DFT results

With r2SCAN+rVV10, we obtain for YSc₂InN₄ in I4/mmm an average electron effective mass of 0.35 m₀. Calculations on WGeSi₂O₈ in Pm with HSE06 yield a calculated band gap E_g of 0.00 eV. With r2SCAN, we obtain for Ge3Si3N8 in Imm2 (+0.75% biaxial strain in the (100) plane) a longest Si bond length in the first coordination shell of 1.938 Å and a strain component in the direction normal to (100) of -0.263 %. With PBEsol, we obtain for ordered Ba₀.₅Sr₀.₅ZrSe₃ in P6̄m2 a calculated band gap E_g of 0.00 eV. Calculations on In2AlSbAs2 in I-4m2 with LDA yield a B_0 of 57 GPa. Calculations on wurtzite AlN in P63mc (-3% biaxial strain in the (11-20) plane) with PBE yield a ΔE vs. the undeformed cell of 23.29 meV/atom and an average in-plane stress (σ_xx + σ_yy)/2 (tensile > 0) of -11.47 GPa. With LDA, we obtain for Pb4S2SeTe in Pm a volume per atom of 27.4 Å³/atom. Calculations on Bi₂FeAlO₆ in P4/mmm with r2SCAN yield an electronic DOS in a window of about ±0.2 eV centered on the Fermi energy of 0.121 states/eV per atom and a spin polarization ratio near the Fermi energy of -34.65 %. With LDA, we obtain for an isolated sheet of zirconium(II) bromide (ZrBr₂) an E_vac − E_VBM of 4.45 eV. Calculations on cotunnite hafnium dioxide in Pnma (-2.25% (100) biaxial strain, out-of-plane dimension fixed) with HSE06@PBE yield a calculated direct band gap of 5.010 eV. In experiments on unstrained HfO2 (monoclinic, P21/c), the smallest direct gap is 5.61 eV (powder, 300 K, diffuse reflectance). With GFN1-xTB (tight binding), we obtain for TaSi₃Ge₄ in Amm2 a lowest optical-branch frequency at the BZ center (negative for an imaginary mode) of 25.66 cm⁻¹. With HSE06@PBE, we obtain for an isolated sheet of ordered Hg₀.₅Zn₀.₅Br₂ a CBM depth below vacuum of 4.29 eV.